Computed values

Calculations on Al2NP in P3m1, no. 156 (-0.8% biaxial strain in the (11-20) plane) with PET-OMat-S (machine-learned potential) yield a mean atomic volume of 15.1 Å³ per atom.

With PET-MAD-S 1.6 (machine-learned potential), we obtain for Sc4AsSbPBi in P2/m, no. 10 a mean atomic volume of 23.0 Å³ per atom.

Calculations on calcium metastannate in Cmcm, no. 63 with r²SCAN yield a mean atomic volume of 12.3 Å³ per atom. In experiments on CaSnO3 (Pm-3m), the volume is 10.97 Å³/atom (diffraction).

Calculations on PtPdPb in C2/m, no. 12 with GGA-PBEsol yield a mean atomic volume of 17.9 Å³ per atom.